Compound	Space group	Case	Functional	Remark	Result	observed
BaMgAg2Nb2O8	P-3	-	TM	-	mean electron effective mass 0.58 m_e	-
MgZn3Se4	No. 156	-	vdW-DF-cx	-	mean electron effective mass 0.11 m_e	-
Cd2Zn2Se3Te	No. 5	(001)-plane biaxial strain: +1%	evGW0@r²SCAN	-	calculated band gap 1.7 eV	-
pyrochlore Y2V2O7	-	(111)-plane biaxial strain: +2.25%	r²SCAN	-	density of states within about 0.4 eV of the Fermi level 0.283 states/eV per atom; spin polarisation near the Fermi level 99.93 %; largest spin moment on one atom 1.062 μB; energy relative to the unstrained cell -5.586 meV/atom; mean in-plane stress, positive in tension 6.933 GPa	-
CsUAgSe3	No. 63	-	GGA-PBEsol	-	lattice constant a 4.169 Å; lattice constant b 15.69 Å; lattice constant c 10.67 Å; density 6.811 g/cm³; mean distance to the nearest neighbour 2.787 Å	a = 4.219 Å (single crystal, 153 K, single-crystal X-ray diffraction, on the paper's own axes)
MgBe3Se4	No. 215	-	PET-OMAD-S (machine-learned potential)	-	formation energy -0.8 eV/atom	-
C28H20N2O4	C2/c	-	HSE06+D3(BJ)	without LO-TO splitting	highest zone-center phonon frequency 3286 cm-1	-
GdPdAl	P-62m	-	GGA-PBEsol	-	bulk modulus 99 GPa	-
Ti4CoNi3Si4	No. 6	uniaxial [010] strain of -3%	mBEEF	-	calculated band gap 0.0 eV	-
RaSnCl6	No. 148	-	GGA-PBEsol	-	volume 26 Å³/atom	-
Ca3Al3Sn2NbO14	P321	-	GGA-PBEsol	-	lowest optical phonon at the zone centre (negative if imaginary) -58.71 cm⁻¹; mean electronic relative permittivity 3.851; long-wavelength refractive index (mean over directions) 1.962; birefringence (extraordinary less ordinary index) 0.115	-
CuIrNiAl	No. 47	-	HSE	-	bulk modulus 209 GPa	-